DFT results

Crystal; Symmetry; Case; Functional; Remark; Result; experiment
VSnO₄; P-42₁m; (2,2) superlattice; LAK; doubtful; directionally averaged hole effective mass (harmonic mean) 4.875 mₑ; -
zinc-blende ZnSe; F-43m; -; PBEsol; -; atomic volume 22.4 Å^3/atom; volume 22.76 Å³/atom (diffraction)
InIr₅; P-3m1; -; MACE-MPA-0 (machine-learned potential); -; ΔHf 0.16 eV/atom; -
Ba₃PtPd₄Au₄; C2/m; (1,1) superlattice; PET-OMat-S (machine-learned potential); -; ΔHf -0.60 eV/atom; -
BaSrRuNbO₆; R-3m; (2,2) superlattice; r2SCAN; -; atomic volume 13.0 Å^3/atom; -
Ti2W4MnCo; P-4m2; 1 + 1 superlattice; PBEsol+DMFT; -; "largest long-lived d-shell local moment in the paramagnetic state 0.411 Bohr magnetons; maximum instantaneous local moment of a d shell 1.914 Bohr magnetons; quasiparticle mass renormalization 1.273"; -
Rh₂Ag; P-3m1; -; MACE-MPA-0 (machine-learned potential); -; ΔHf 0.16 eV/atom; -
ZrTiMn₂Co₂Ga₂; P-4m2; (1,1) superlattice; PBEsol; -; magnetic moment per atom 0.24 μB/atom; -